Al2NP [P-6m2]
functional: HSE06 hybrid DFT
calculated minimum direct band gap: 1.522 eV

ZrTi3O8 [P2], -0.8% uniaxial strain along [001]
functional: DFT (PBEsol)
mh* (harmonic average over directions): 2.198 m_0
strain energy per atom: 0.509 meV/atom
uniaxial stress (tension positive): -1.913 GPa

Ga₂O₆Zn₃ [R3m], (0001)-plane biaxial strain: +1%
functional: DFT (PBE)
average volume per atom: 11.7 Å^3/atom

Ta2O5 [Cmmm]
functional: DFT-LDA
remark: doubtful: it includes the strain energy of another functional's geometry
energy relative to the Pmmn phase: -1.07 meV/atom

W2TiSi3 [Cm]
functional: DFT (PBEsol)
average volume per atom: 14.3 Å^3/atom

HfSnS4 [Pc]
functional: GW (G₀W₀@PBE)
calculated band-gap energy: 0.75 eV

MgCdZnO3 [Cm]
functional: HSE06@PBE
calculated band-gap energy: 2.42 eV

InN₃Y₂ [P-3m1]
functional: PBE+D3(BJ)-ATM
average volume per atom: 13.9 Å^3/atom

WC-type molybdenum monophosphide, uniaxial [0001] strain of -0.8%
functional: PET-OMAD-S (machine-learned potential)
average volume per atom: 14.1 Å^3/atom
experimental value: unstrained MoP (P-6m2): volume 14.35 Å³/atom (diffraction)

SSeZn₂ [P-4m2], under biaxial strain of +3% in the (001) plane, other dimensions fixed
functional: HSE06@PBE
calculated band-gap energy: 2.24 eV

Cu₂PbS₄Zn [I-42m]
functional: DFT-LDA
average volume per atom: 19.6 Å^3/atom

NbPt₆Si₆ [P6/mmm], P = 10 GPa
functional: DFT (PBE)
electronic density of states near the Fermi level (within about 0.4 eV): 0.491 states/eV per atom

gamma-molybdenum monocarbide [P-6m2]
functional: LDA (VWN)
electronic density of states near the Fermi level (within about 0.2 eV): 0.218 states/eV per atom
mean carrier speed at the Fermi energy: 5.508 10⁵ m/s
direction-averaged ωp: 4.181 eV
basal-plane Drude plasma energy ħω_p: 4.337 eV
intraband plasma energy for polarisation parallel to the c axis: 3.851 eV
direction-averaged resistivity scaling figure of merit (ρ0λ): 16.46 10⁻¹⁶ Ω m²

HfZr3S8 [P-43m]
functional: r2SCAN+rVV10
calculated minimum direct band gap: 1.269 eV

Hf₂NbO₆ [P-3m1]
functional: DFT (PBEsol)
formation energy from the elements: -3.21 eV atom⁻¹

WMo3SeTe7 [P3m1], -1.5% biaxial strain in the (0001) plane
functional: rVV10
electron band mass: 0.54 m_0

BrITl₂ [P4/mmm]
functional: HSE06@PBE
calculated band-gap energy: 2.55 eV

Be₃Cd₃S₄Se₂ [P3m1]
functional: DFT (PBE)
average volume per atom: 21.0 Å^3/atom

β-stannous selenide [Cmcm]
functional: HSE06@PBE
remark: doubtful
calculated band-gap energy: 0.62 eV
experimental value: SnSe (Pnma): band gap 0.9 eV (approximate)

Co₄GeSi₃ [R3], +1.5% strain along the [0001] axis, no transverse cell relaxation
functional: GFN1-xTB (tight binding)
lowest q = 0 optical phonon frequency ν_opt (minus sign if imaginary): 139.8 1/cm

Mn6AlSi [Pm-3]
functional: r2SCAN meta-GGA
electronic density of states near the Fermi level (within about 0.2 eV): 1.064 states/eV per atom
electron spin polarization in an energy window around EF: 66.78 %
maximum spin magnetic moment on a single atom: 1.571 μ_B

Ga₂InP₃ [Cmc2₁]
functional: HSE06@PBE
calculated minimum direct band gap: 1.796 eV

GeO₈SiSn₂ [Pmmm]
functional: MACE-MPA-0 (machine-learned potential)
incompressibility: 202 GPa

AgZr₃ [Pm-3m], under biaxial strain of -1.5% in the (001) plane, other dimensions fixed
functional: AM05
remark: without LO-TO splitting
highest Γ-point phonon frequency: 211 1/cm